Simulation summary

Within r2SCAN, orthorhombic N₂Si₂Te (Cmc2₁) is found to have an E_f of -0.73 eV/atom.
tetragonal Cu₂S₄SnZn (I-4) was studied in r2SCAN+rVV10, where its E_f equals -0.57 eV/atom. In the lab, it shows a formation enthalpy of -468 kJ/mol, or -0.606 eV per atom (at 298 K, by reaction calorimetry from simple sulphides).
orthorhombic FNb₃O₇ (Cmmm) was studied in r2SCAN, where its E_f equals -2.89 eV/atom.
Within r2SCAN, monoclinic BiCs₂O₆Re (Cm) is found to have an E_f of -1.66 eV/atom.